Calculated properties

GeSi2N4 [Imma], ε_biax = +1.6% in the (001) plane, all other strains zero
functional: SevenNet-l3i5 (machine-learned potential)
strain energy per atom: 8.695 meV per atom
half-trace of the in-plane stress tensor (compression negative): 9.264 GPa

ZrHfO4 [P-4m2], +2% biaxial strain in the (001) plane
functional: DFT-PBEsol
theoretical min. direct gap: 3.929 eV

ZrVW [Imma], -1% biaxial strain in the (001) plane
functional: DFT-PBE
atomic volume: 17.5 Å³/atom

PdZnAl [F-43m]
functional: DFT-PBE
bulk elastic modulus: 99 GPa

ZnCdIn4Se8 [C2]
functional: DFT-PBEsol
me*: 0.10 m_0

Pt2CuAl6 [I4/mmm]
functional: MACE-MPA-0 (machine-learned potential)
minimum optical phonon frequency ω_min at the Γ point (imaginary modes negative): 82.71 cm⁻¹

GeSiO4 [Cmmm], -0.75% [100] uniaxial strain
functional: mBJ
theoretical min. direct gap: 4.819 eV

Sr2HfZrO6 [Fm-3m]
functional: MACE-MPA-0 (machine-learned potential)
atomic volume: 14.5 Å³/atom

BaBiO2Br [I4mm], -2% [110] uniaxial strain
functional: PET-OMAD-S (machine-learned potential)
atomic volume: 21.8 Å³/atom

ReO3-type tungstia, -2% [110] uniaxial strain
functional: DFT-PBEsol
remark: doubtful
minimum optical phonon frequency ω_min at the Γ point (imaginary modes negative): -309.8 cm⁻¹

CsKWF6 [I-4m2]
functional: WC
atomic volume: 19.2 Å³/atom

WS2 [Fd-3m], on the lattice of SnS2
functional: DFT-PBEsol
average nearest-neighbor distance: 2.494 Å
avg. NN distance at the W site (6 neighbors): 2.494 Å

Na2NiO2 [Immm], +2% [100] uniaxial strain
functional: DFT (LDA)
atomic volume: 11.8 Å³/atom
measured: unstrained Na2NiO2 (Cmc21): volume = 11.84 Å³/atom (diffraction)

ZrSn2S3Se3 [Cm]
functional: GLLB-SC
me*: 0.79 m_0

dhcp aluminium [P63/mmc]
functional: optB88-vdW
atomic volume: 16.7 Å³/atom
measured: Al (Fm-3m): volume = 16.60 Å³/atom (diffraction)

MnFe2Pd4Co5 [Pmm2]
functional: SevenNet-l3i5 (machine-learned potential)
minimum optical phonon frequency ω_min at the Γ point (imaginary modes negative): 28.08 cm⁻¹

B1 carborundum
functional: DFT-PBE
D(E) averaged from about 0.2 eV below to about 0.2 eV above EF: 0.145 states/eV per atom

inverse perovskite Ba3PbO [Pm-3m]
functional: DFT-PBEsol
bulk elastic modulus: 40 GPa

Hg5Se2Te3 [C2]
functional: DFT-PBE
minimum first-shell coordination distance d_min of Hg: 2.720 Å
longest center-to-vertex distance in the Hg coordination polyhedron: 2.887 Å

wurtzite cadmium(II) telluride
functional: DFT-PBE
remark: doubtful
direction-averaged optical dielectric constant: 9.143
static refractive index n(0) averaged over directions: 3.024
measured: CdTe (F-43m): electronic permittivity = 7.1, refractive index = 2.8 (single crystal)

V2Se5 [I4/mmm], at p = 1.5 GPa
functional: DFT (LDA)
D(E) averaged from about 0.2 eV below to about 0.2 eV above EF: 0.755 states/eV per atom

KLaZr2O6 [Amm2]
functional: MACE-MPA-0 (machine-learned potential)
minimum optical phonon frequency ω_min at the Γ point (imaginary modes negative): -34.86 cm⁻¹

Si4GeSn3 [P2], ε_biax = -3% in the (001) plane, all other strains zero
functional: GFN1-xTB (tight binding)
strain energy per atom: 13.98 meV per atom
half-trace of the in-plane stress tensor (compression negative): -1.034 GPa

galena (lead monosulfide) [Fm-3m]
functional: DFT-PBE
atomic volume: 27.4 Å³/atom
measured: volume = 26.06 Å³/atom (250 K, diffraction)

LuAl3O6 [R3]
functional: MACE-MPA-0 (machine-learned potential)
minimum optical phonon frequency ω_min at the Γ point (imaginary modes negative): 160.3 cm⁻¹

wurtzite gallium monophosphide [P63mc]
functional: SCAN
atomic volume: 20.5 Å³/atom
measured: GaP (F-43m): volume = 20.24 Å³/atom (diffraction)

HfGeSi2O8 [I-4m2]
functional: HSE06@PBE
theoretical electronic band gap: 2.86 eV

Pb3HfTi2O9 [Cmmm], at p = 4 GPa
functional: BLYP
atomic volume: 13.3 Å³/atom

InGaSSe, nanosheet
functional: hybrid DFT (HSE06)
theoretical min. direct gap: 3.018 eV

Ga3As2Sb [Cm]
functional: DFT (r2SCAN)
formation energy per atom: -0.35 eV per atom

B1 magnesium monosulfide
functional: MACE-MPA-0 (machine-learned potential)
formation energy per atom: -1.43 eV per atom
measured: formation enthalpy = -346 kJ/mol, or -1.793 eV/atom (298.15 K)

SnNb2S6 [P-3m1]
functional: r2SCAN+rVV10
formation energy per atom: -1.01 eV per atom